Computed values

Compound, Symmetry, Case, Functional, Mean atomic volume [Å³/atom], experimental value
tetragonal RbAgO, I4/mmm, -, PET-OMat-S (machine-learned potential), 25.5, volume 23.74 Å³/atom (diffraction)
AgSr2CBr, P4/mmm, -, PET-OMAD-S (machine-learned potential), 24.3, -
chalcopyrite lithium aluminum ditelluride, -, -, r²SCAN, 30.1, -
BaSrTiSnO6, Pmmm, at 7.5 GPa, rigid-ion Morse (force field), 12.5, -
tetragonal Ru2PtNi, P4/mmm, uniaxially strained by -2.4% along [100], PBEsol, 13.0, -
trigonal Ga2InB3As6, P3m1, -, rev-vdW-DF2, 17.4, -
monoclinic ordered Mg0.125Zn0.875S, Pm, -, PBEsol, 19.7, -
RbInBr4, P21/c, -, PET-OMat-S (machine-learned potential), 37.1, -
SnSiO4, F-43m, -, PBE+U, 22.8, -
monoclinic Nb4Co7Cu, P2/m, -, PBEsol, 12.4, -
monoclinic InAlO3, Cm, -, vdW-DF2, 12.6, -
Sc4InN5, Immm, -, PET-OMat-S (machine-learned potential), 11.8, -